Calculated properties

Compound & Symmetry & Case & Method & Remark & Result & experimental value \\
\hline
SOI2 & P21/m & on the lattice of SOBr2 & r2SCAN+D4 & - & average electron effective mass 1.22 m0 & - \\
VPtAl & P63/mmc & - & AM05+SOC & - & N(E) within ~0.2 eV of E_F 1.194 states/eV per atom; largest on-site spin moment 0.295 Bohr magnetons; maximum absolute site-resolved orbital moment m_orb 0.012 Bohr magnetons & - \\
MgZn5S6 & C222 & - & PBEsol & - & m_h* (harmonic average over directions) 0.399 m0; median optical transition energy 6.192 eV & - \\
Co4Ni & Immm & +2% biaxial strain in the (100) plane & EAM (force field) & - & elastic strain energy 10.97 meV atom⁻¹; average in-plane stress (tensile positive) 7.704 GPa & - \\
Pt6CdAl & P4/mmm & - & r2SCAN & - & second-order elastic constant C33 292.2 GPa; second-order elastic constant C44 94.20 GPa; VRH Poisson's ratio 0.360; aggregate compressional wave velocity V_P 4.262 km s⁻¹; v_t (polycrystal) 1.992 km s⁻¹; Debye temperature from elastic constants 268.2 K & - \\
wolframite InTaO4 & - & - & PBEsol & without LO-TO splitting & ω_max(Γ) 804 cm-1 & highest zone-centre phonon = 829 cm⁻¹ (powder, Raman scattering) \\
RbYbSe2 & R-3m & +1% biaxial strain in the (0001) plane & r2SCAN & 4f levels left out & elastic strain energy 1.604 meV atom⁻¹ & - \\
Ti2Co3NiAl10 & Amm2 & -1.6% uniaxial strain along [010] & PBEsol & - & N(E) within ~0.4 eV of E_F 0.447 states/eV per atom; elastic strain energy 2.754 meV atom⁻¹; stress along the uniaxial loading direction (positive for tension) -4.276 GPa & - \\
Hf3TiBi2As2 & P-3m1 & P-3m1 order with 0% unlike pairs & HSE06 & doubtful: it includes the strain energy of another functional's geometry & heat of formation -0.7 eV per atom & - \\
Ta4SnC2Se & P-6m2 & - & LDA & - & N(E) within ~0.2 eV of E_F 0.386 states/eV per atom & - \\
Ba3BiO & Pm-3m & +1% biaxial strain in the (111) plane & WC & - & N(E) within ~0.2 eV of E_F 0.481 states/eV per atom; elastic strain energy 1.576 meV atom⁻¹; average in-plane stress (tensile positive) 0.768 GPa & - \\
Sc4CoAg3 & P4/mmm & +2.4% uniaxial strain along [001] & PBEsol & - & strain averaged over the two transverse directions -1.029 % & - \\
YRu & P63/mmc & - & r2SCAN+D3(BJ)-ATM & - & N(E) within ~0.2 eV of E_F 0.376 states/eV per atom; average Fermi velocity 7.242 10⁵ m/s; ΔE relative to the CsCl-type structure 31.86 meV atom⁻¹ & - \\
hexagonal CrSi2 & - & +1.5% biaxial strain in the (0001) plane & r2SCAN & - & volume 12 Å^3/atom & unstrained CrSi2 (P6422): volume = 12.02 Å³/atom (diffraction) \\
K2Au2SeS5 & C2 & - & HSE06 & - & volume 30 Å^3/atom & - \\
Mn3Pb & Pm-3m & - & r2SCAN+rVV10 & not the ground state & N(E) within ~0.2 eV of E_F 1.139 states/eV per atom; average Fermi velocity 3.152 10⁵ m/s; DOS spin polarization near E_F -69.41 %; largest on-site spin moment 3.900 Bohr magnetons & - \\